Calculations on PtS<sub>4</sub>Ti (space group P2/m) (at 1.5 GPa) with PBE+D3(BJ) yield a volume of 18 Å³ per atom.
With SevenNet-0 (machine-learned potential), we obtain for Si2GeSn (space group R3m) a volume of 24 Å³ per atom.
Calculations on In4Al2P3As3 (space group P3m1) with SevenNet-l3i5 (machine-learned potential) yield a volume of 26 Å³ per atom.
With vdW-DF-cx, we obtain for MoSb (space group Pm-3m) a volume of 18 Å³ per atom.
Calculations on In2CS (space group R3m) with SevenNet-l3i5+D3(BJ) (machine-learned potential) yield a volume of 21 Å³ per atom.
With PBEsol, we obtain for wurtzite gallium antimonide ((0001) biaxial strain, ε = +0.5%) a volume of 29 Å³ per atom.
With PET-MAD-S 1.6 (machine-learned potential), we obtain for Al<sub>4</sub>C<sub>4</sub>Zr (space group P-3m1) (+1% axial strain in the [1-100] direction) a volume of 12 Å³ per atom.
Experimentally, Fe3Pd (Pm-3m) has a volume of 13.91 Å³/atom (diffraction). With PBE, we obtain for L12 Fe<sub>3</sub>Pd a volume of 13 Å³ per atom.
As measured, ZrO2 (P42/nmc) has a volume of 11.16 Å³/atom (diffraction). Calculations on tetragonal zirconium dioxide with LDA yield a volume of 11 Å³ per atom.
Calculations on Ga<sub>7</sub>N<sub>4</sub>P<sub>3</sub> (space group R3m) with PET-MAD-S 1.6 (machine-learned potential) yield a volume of 15 Å³ per atom.
With PBE, we obtain for TcN (space group P63/mmc) (-1.2% biaxial strain in the (0001) plane) a volume of 10 Å³ per atom.
When HfO2 (P21/c) is measured, the volume is 11.53 Å³/atom (diffraction). Calculations on hafnia (HfO<sub>2</sub>) (space group P4<sub>2</sub>/nmc) with PBE yield a volume of 11 Å³ per atom.